{"formula": "TiNbPt3Al3", "sg": "Pmm2", "xc": "vdW-DF3-opt2", "density of electronic states g(E) within roughly 0.2 eV on either side of the Fermi level [states/eV per atom]": 0.645}
{"formula": "Fe3Sn2", "sg": "R-3m", "case": "biaxial ε_∥ = +3%, (0001) plane", "xc": "r2SCAN", "density of electronic states g(E) within roughly 0.2 eV on either side of the Fermi level [states/eV per atom]": 0.464, "near-E_F spin polarization [%]": -18.75, "maximum site-projected spin moment [Bohr magnetons]": 2.537, "expt.": "unstrained Fe3Sn2 (R-3m): ordered moment = 2.1 μB (single crystal, for Fe, 5 K, saturation magnetization per Fe)"}
{"formula": "ordered PbGe0.75Sn0.25", "sg": "Cmm2", "case": "biaxial ε_∥ = +3%, (100) plane", "xc": "HSE06", "density of electronic states g(E) within roughly 0.2 eV on either side of the Fermi level [states/eV per atom]": 0.245}
{"formula": "CuInSn2O6", "sg": "R3", "case": "+1% uniaxial deformation along [11-20]", "xc": "vdW-DF-cx", "remark": "doubtful: the average over energy may be far from the value at the Fermi level itself, and can even change the other way", "density of electronic states g(E) within roughly 0.2 eV on either side of the Fermi level [states/eV per atom]": 0.721}
{"formula": "V8Ir", "sg": "I4/mmm", "xc": "r2SCAN", "density of electronic states g(E) within roughly 0.2 eV on either side of the Fermi level [states/eV per atom]": 1.076}
{"formula": "Ti2Nb3Cu5", "sg": "P4/mmm", "xc": "vdW-DF3-opt1", "density of electronic states g(E) within roughly 0.2 eV on either side of the Fermi level [states/eV per atom]": 0.973}
{"formula": "InCo2AsP", "sg": "Fmm2", "case": "in the MgCo2AsP lattice", "xc": "HISS", "density of electronic states g(E) within roughly 0.2 eV on either side of the Fermi level [states/eV per atom]": 0.456}
{"formula": "InBi", "sg": "Fm-3m", "xc": "HSE06", "density of electronic states g(E) within roughly 0.2 eV on either side of the Fermi level [states/eV per atom]": 0.577, "avg. Fermi velocity v_F [10⁵ m/s]": 11.89}
{"formula": "Pt3Al", "sg": "Cmmm", "xc": "HSE06", "density of electronic states g(E) within roughly 0.2 eV on either side of the Fermi level [states/eV per atom]": 0.277, "avg. Fermi velocity v_F [10⁵ m/s]": 6.904}
{"formula": "PtPd2NiGe4", "sg": "Pm", "case": "+3% uniaxial strain along [001]", "xc": "r2SCAN", "density of electronic states g(E) within roughly 0.2 eV on either side of the Fermi level [states/eV per atom]": 0.311, "strain-induced change in total energy [meV/atom]": 5.238, "stress along the uniaxial loading direction (positive for tension) [GPa]": 3.619}
{"formula": "Hf5RhRu4", "sg": "P4/mmm", "xc": "r2SCAN", "density of electronic states g(E) within roughly 0.2 eV on either side of the Fermi level [states/eV per atom]": 0.316}
{"formula": "RuO2", "sg": "P4_2/mnm", "xc": "LAK", "density of electronic states g(E) within roughly 0.2 eV on either side of the Fermi level [states/eV per atom]": 0.491}
{"formula": "Hf6GaN", "sg": "R-3", "xc": "HSE06", "density of electronic states g(E) within roughly 0.2 eV on either side of the Fermi level [states/eV per atom]": 0.486}
{"formula": "HfTi2Ta2N5", "sg": "R-3m", "xc": "HSE06", "remark": "doubtful", "density of electronic states g(E) within roughly 0.2 eV on either side of the Fermi level [states/eV per atom]": 0.302}
{"formula": "PdNiCuSb", "sg": "Pmmm", "xc": "LDA", "density of electronic states g(E) within roughly 0.2 eV on either side of the Fermi level [states/eV per atom]": 0.664, "avg. Fermi velocity v_F [10⁵ m/s]": 4.579, "G_H [GPa]": 47.94, "Hill Young's modulus E_H [GPa]": 132.0, "Poisson's ratio (Voigt–Reuss–Hill average)": 0.377, "longitudinal sound velocity v_l (polycrystalline) [km s⁻¹]": 4.786}
{"formula": "Ru2NiAgAl6", "sg": "Amm2", "xc": "r2SCAN+rVV10", "density of electronic states g(E) within roughly 0.2 eV on either side of the Fermi level [states/eV per atom]": 0.130}